{"formula": "CdHgSe2", "sg": "Cm, no. 8", "case": "(001) plane strained biaxially by +0.75%", "xc": "r2SCAN", "volume per atom [Å³/atom]": 29.4}
{"formula": "aluminum thiophosphate", "sg": "I222, no. 23", "xc": "r2SCAN+D3(BJ)", "volume per atom [Å³/atom]": 24.2, "measured": "AlPS4 (P222): volume 23.99 Å³/atom (diffraction)"}
{"formula": "Sc3YAlN5", "sg": "I4mm, no. 107", "xc": "HSE06", "volume per atom [Å³/atom]": 11.5}
{"formula": "RhCuAs", "sg": "F-43m", "xc": "vdW-DF3-opt1", "volume per atom [Å³/atom]": 15.3}
{"formula": "Au3Cu2In", "sg": "P-6m2, no. 187", "xc": "PET-OMat-S (machine-learned potential)", "volume per atom [Å³/atom]": 17.0}
{"formula": "Mg5STe4", "sg": "I-4m2, no. 119", "xc": "MACE-MPA-0 (machine-learned potential)", "volume per atom [Å³/atom]": 31.9}
{"formula": "KInO2", "sg": "P-3m1, no. 164", "xc": "r2SCAN", "volume per atom [Å³/atom]": 14.7}
{"formula": "Ba2Sr2P2O", "sg": "I4/mmm", "xc": "PBEsol", "volume per atom [Å³/atom]": 27.6}